Simulation summary

DFT (PBEsol) run on LiLuS2 [P-3m1] finished: bulk modulus = 51 GPa
r2SCAN+D3(BJ)-ATM run on Y2Pd2O5 [P4_2/m] finished: volume = 12.4 Å³ per atom
vdW-DF3-opt2 run on Nb2V2CN3 [P2/m] finished: density of states within about 0.2 eV of the Fermi level = 0.456 states/eV per atom
DFT (r2SCAN) run on CdZn5S3Te3 [P3m1], keeping the MgZn5S3Te3 lattice finished: mean distance to the nearest neighbour = 2.445 Å, mean distance from the Cd site to its 4 nearest neighbours = 2.673 Å
GFN1-xTB (tight binding) run on Ga5P4As [I-4m2] finished: lowest optical phonon at the zone centre (negative if imaginary) = 60.49 cm⁻¹
r2SCAN+rVV10 run on TiNb2Mn3 [P4/mmm], uniaxial strain ε = -0.5% along [100] finished: computed band gap = 0.00 eV
DFT (PBEsol) run on Au3AgZn4 [R-3m], under an applied pressure of 20 GPa finished: density of states within about 0.2 eV of the Fermi level = 0.222 states/eV per atom
HLE16 run on Al5Sb3Se3 [Pmm2] finished: computed smallest direct gap = 1.434 eV
DFT (PBEsol) run on Na2MgGeSe4 [I-4], under an applied pressure of 1 GPa (remark: doubtful: it relaxed to a cell whose proportions differ from the given one's by over 8%; without LO-TO splitting) finished: highest zone-center phonon = 323 cm⁻¹
DFT (PBEsol) run on Cd2Si2AsP3 [C2] (remark: doubtful) finished: mean electronic relative permittivity = 11.64, long-wavelength refractive index (mean over directions) = 3.412
hybrid DFT (HSE06) run on V2CSn MAX phase finished: volume = 13.3 Å³ per atom
DFT (PBEsol) run on Cs2H2SeS [Pm] finished: mean electronic relative permittivity = 3.086, long-wavelength refractive index (mean over directions) = 1.757
SevenNet-0 (machine-learned potential) run on InAl2GaO6 [Cm] finished: shear modulus (Hill average) = 57.53 GPa, Young's modulus (Hill average) = 152.8 GPa, highest zone-centre vibration of the computed cell = 726.3 cm⁻¹, energy of mixing from InAl3O6 and InGa3O6 in the Cm structure = 7.402 meV/atom, Poisson's ratio (Hill average) = 0.328, longitudinal speed of sound in a polycrystal = 6.721 km/s
r2SCAN+SOC run on Hf2Ni [I4/mcm] finished: volume = 17.7 Å³ per atom; vs observed: volume = 17.95 Å³/atom (diffraction)
r2SCAN+SOC run on Ir7Rh2 [P-31m] finished: computed band gap = 0.00 eV
DFT (r2SCAN) run on TaRh2Al [P4/mmm] finished: lattice constant a = 2.885 Å, lattice constant c = 6.920 Å, density = 11.93 g/cm³, mean distance to the nearest neighbour = 2.624 Å
DFT (LDA) run on HfMn2Pt9 [P-3m1] finished: density of states within about 0.4 eV of the Fermi level = 0.722 states/eV per atom, spin polarisation near the Fermi level = 32.78 %, largest spin moment on one atom = 3.609 μB
DFT (r2SCAN) run on MgIn2SeSTe2 [P1] finished: highest zone-centre vibration of the computed cell = 315.1 cm⁻¹, energy of mixing from MgIn2Se2Te2 and MgIn2S2Te2 in the C2 structure = 0.280 meV/atom
rVV10 run on calcium thioaluminate [R-3m] finished: bulk modulus = 41 GPa
rev-vdW-DF2 run on AlTe [R-3m], started as C2/m finished: lowest optical phonon at the zone centre (negative if imaginary) = 48.83 cm⁻¹, mean lattice thermal conductivity at 300 K = 9.671 W/(m K), lattice thermal conductivity across the c axis at 300 K = 13.73 W/(m K), mean lattice thermal conductivity at 300 K with a single isotope of each element = 10.32 W/(m K)
DFT (r2SCAN) run on YV2Ga2 [I4/mmm], under an applied pressure of 10 GPa finished: change in volume = -7.223 %
DFT (r2SCAN) run on AcHgO6I [P312], +3% biaxial (10-10) strain at constant perpendicular cell length finished: mean distance to the nearest neighbour = 2.029 Å, shortest distance from Ac to its first shell of neighbours = 2.567 Å, longest distance from Ac to its first shell of neighbours = 2.630 Å
HSE03+SOC run on Na2HgBr2I2 [P1] finished: volume = 41.8 Å³ per atom
SevenNet-l3i5 (machine-learned potential) run on ZrTi2CuO [I4/mcm] finished: volume = 14.4 Å³ per atom